Calculated properties

Task: estimate the PBE result for Ba2Hf2O5S (I4/mmm) (uniaxial strain ∥ [110]: -2.25%).
Answer: effective mass of electrons 0.43 mₑ

Task: estimate the PBEsol result for La2In (P6_3/mmc) (+3% (0001) biaxial strain, out-of-plane dimension fixed).
Answer: density of states N(E) averaged over approximately EF ± 0.2 eV 1.610 states/eV per atom, strain energy 18.49 meV atom⁻¹ and mean biaxial stress (tension positive) 2.994 GPa

Task: estimate the r2SCAN result for SrCaAsI (Pmm2).
Answer: theoretical bandgap energy 1.05 eV

Task: estimate the r²SCAN+D4 result for AcCl3 (P63/m).
Answer: volume 28.6 Å³ per atom
Experiment gives AcCl3 (P63/m) a volume of 28.74 Å³/atom (diffraction).

Task: estimate the optB88-vdW result for Pb2HfTiO6 (I4mm) (at a pressure of 5 GPa).
Answer: reciprocal of the direction-averaged inverse hole effective mass 0.473 mₑ

Task: estimate the vdW-DF-cx result for MgAg6 (I4/mmm) (uniaxial strain ∥ [100]: -1%).
Answer: volume 17.2 Å³ per atom

Task: estimate the LDA result for TiYLu2O6 (R32).
Answer: maximum atom-resolved spin moment 0.684 μB

Task: estimate the PBE result for ordered PtS1.4Se0.6 (P3m1) (P3m1 site ordering, fraction of unlike pairs = 20%) (remark: doubtful: it includes the strain energy of another functional's geometry).
Answer: ΔHf -0.35 eV/atom

Q: What does PBEsol give for TaSbO5 (P1) (P1 order with 67% unlike pairs)?
A: The relative energy E_rel (reference: Pm ordering) is -15.11 meV atom⁻¹.

Q: What does LAK give for Ir4Cd (R-3m) (+1.5% (0001) biaxial strain, out-of-plane dimension fixed)?
A: The density of states N(E) averaged over approximately EF ± 0.2 eV is 0.896 states/eV per atom.

Q: What does PET-OMat-S (machine-learned potential) give for ordered TaS0.5Se1.5 (P3m1) (remark: doubtful: it includes the strain energy of another functional's geometry)?
A: The ΔHf is -0.85 eV/atom.

Q: What does SevenNet-0 (machine-learned potential) give for Ba2CeZrO6 (P4/mmm) (uniaxial strain ∥ [110]: +2.4%)?
A: The strain energy is 5.379 meV atom⁻¹ and the uniaxial stress (tension positive) is 4.246 GPa.

Task: estimate the r2SCAN result for Al6PAs5 (Pm) ((001) plane strained biaxially by -4.5%).
Answer: maximum first-shell bond length around aluminum 2.446 Å and strain perpendicular to the (001) plane 2.358 %

Task: estimate the MACE-MPA-0 (machine-learned potential) result for BaMnSb2 (I4/mmm) (+2% biaxial strain in the (001) plane).
Answer: volume 31.4 Å³ per atom
When unstrained BaMnSb2 (I4/mmm) is measured, the volume is 31.22 Å³/atom (diffraction).

Q: What does r2SCAN give for Mg4SnSiO8 (F-43m)?
A: The effective mass of electrons is 0.35 mₑ.

Task: estimate the SevenNet-0 (machine-learned potential) result for HfWO4 (P4/mmm).
Answer: GH 75.45 GPa, E_Hill 201.1 GPa, VRH Poisson's ratio 0.333, longitudinal acoustic velocity (polycrystalline average) 5.277 km s⁻¹, speed of sound (shear waves, polycrystal) 2.642 km s⁻¹ and ΘD (elastic) 397.8 K

Task: estimate the PET-OMat-S (machine-learned potential) result for InSn (P6_3/mmc) (remark: doubtful: it relaxed to a cell whose proportions differ from the given one's by over 8%).
Answer: ΔHf 0.06 eV/atom

Q: What does PBEsol give for YSc5N6 (P-3m1) ((0001) plane strained biaxially by +1.2%)?
A: The density of states N(E) averaged over approximately EF ± 0.4 eV is 0.041 states/eV per atom, the strain energy is 4.580 meV atom⁻¹ and the mean biaxial stress (tension positive) is 5.332 GPa.

Q: What does PBEsol give for In2Ga3P2As3 (Imm2) (-4.5% uniaxial strain along [001], other dimensions held)?
A: The effective mass of electrons is 0.06 mₑ.

Task: estimate the PBEsol result for ordered Sn1.5Si1.5N4 (C2).
Answer: volume 12.1 Å³ per atom

Task: estimate the r2SCAN result for ordered AlAs0.5Sb0.5 (P-4m2).
Answer: theoretical smallest direct gap 1.054 eV

Q: What does LDA give for wurtzite HgTe (P63mc) (+0.75% biaxial strain in the (11-20) plane)?
A: The strain energy is 0.721 meV atom⁻¹ and the mean biaxial stress (tension positive) is 0.491 GPa.

Q: What does PET-OMat-S (machine-learned potential) give for HgZn4S5 (R3m) (remark: without LO-TO splitting)?
A: The highest phonon wavenumber at q = 0 (without LO–TO splitting) is 327 1/cm.

Task: estimate the PBE result for β-trigermanium tetranitride (P6_3/m) ((0001) plane strained biaxially by +1.5%).
Answer: theoretical smallest direct gap 1.797 eV